Compound & Space group & Case & Functional & Remark & Atomic volume [Å^3/atom] & observed \\
\hline
stannite CZGeS & I$\bar{4}$2m, no. 121 & - & PET-OMat-S (machine-learned potential) & - & 19 & - \\
BPd$_6$Sc$_2$ & Fm$\bar{3}$m, no. 225 & - & HSE06 & - & 15 & - \\
Co$_3$SiU$_2$ & P6$_3$/mmc, no. 194 & (0001) biaxial strain, ε = +3.6% & PBEsol & - & 14 & - \\
NiIr2Ge2 & P4/mbm & at 5 GPa & GAM & - & 14 & - \\
BFe$_6$P$_2$ & P$\bar{6}$2m, no. 189 & FM & r2SCAN & - & 10 & - \\
AgBiSe$_4$Si & I$\bar{4}$, no. 82 & - & r2SCAN-L & - & 28 & - \\
NTiW & P4/nmm, no. 129 & - & SevenNet-l3i5 (machine-learned potential) & - & 12 & - \\
CrGa & P2$_1$, no. 4 & - & MACE-MPA-0 (machine-learned potential) & - & 14 & CrGa (R-3m): volume 13.78 Å³/atom (diffraction) \\
Mo$_2$U & Cmcm, no. 63 & - & r2SCAN & - & 18 & - \\
barium metatitanate & P3m1, no. 156 & - & PBEsol+U & - & 14 & BaTiO3 (R3m): volume 12.84 Å³/atom (diffraction) \\
MoNi$_8$V & P4/m, no. 83 & uniaxial [100] strain of -0.8% & r2SCAN & - & 11 & - \\
Au$_3$Zr & Pmmn, no. 59 & (010) biaxial strain, ε = -1.5% & MACE-MPA-0 (machine-learned potential) & - & 19 & - \\
Al$_2$BIn$_2$P$_5$ & I$\bar{4}$m2, no. 119 & - & GFN1-xTB (tight binding) & - & 21 & - \\
Cd$_4$HgSe$_5$TeZn & Cm, no. 8 & - & HSE06 & - & 29 & - \\
Co$_2$MgSi & Fm$\bar{3}$m, no. 225 & - & LDA & - & 11 & - \\
CoGaZr$_4$ & P4/mcc, no. 124 & - & PET-OMat-S (machine-learned potential) & - & 19 & - \\
NbRu$_2$Zn & Fm$\bar{3}$m, no. 225 & - & vdW-DF2 & - & 16 & - \\
FeGeMn$_4$ & Cmmm, no. 65 & - & MACE-MPA-0 (machine-learned potential) & - & 11 & - \\
akimotoite (magnesium metasilicate) & R$\bar{3}$, no. 148 & (11$\bar{2}$0) biaxial strain, ε = -3% & HSE06 & - & 8 & unstrained MgSiO3 (R-3): volume 8.75 Å³/atom (diffraction) \\
BaSrPb2Se4 & P2/m & - & HSE06 & - & 32 & - \\
CuGa$_2$Ir$_4$Mn & P4/mmm, no. 123 & - & LDA & not the ground state & 13 & - \\
SZr$_2$ & P6$_3$/mmc, no. 194 & at p = 2.5 GPa & HSE12s & - & 20 & - \\
Ga$_2$YZn$_4$ & Cmmm, no. 65 & at p = 5 GPa & PBEsol & - & 16 & - \\
FeCoNi4 & Pmmm & - & MEAM (force field) & - & 11 & - \\